Q: What does PBE0 give for zinc-blende GaSb [F-43m]?
A: The formation energy per atom is -0.27 eV atom⁻¹.
In the lab, it shows a formation enthalpy of -41.84 kJ/mol, or -0.2168 eV/atom (298 K).

Q: What does optB88-vdW give for V4GaS8 [F-43m, cubic]?
A: The μ_spin(V) is 1.08 Bohr magnetons.
When V4GaS8 (rhombohedral lacunar spinel, R3m) is measured, the ordered moment is 0.22 μB (for V, 1.5 K, powder neutron diffraction).

Q: What does AM05 give for SnTl2S3 [C2/m, monoclinic]?
A: The atomic volume is 28.0 Å3/atom.
When it is measured, the volume is 27.15 Å³/atom (diffraction).

Q: What does r2SCAN+D3 give for BaTe4O9 [C2/c, monoclinic]?
A: The unit-cell edge length a is 19.445 Å, the b lattice parameter is 4.504 Å, the unit-cell edge length c is 23.182 Å and the unit cell parameter beta is 113.13 deg.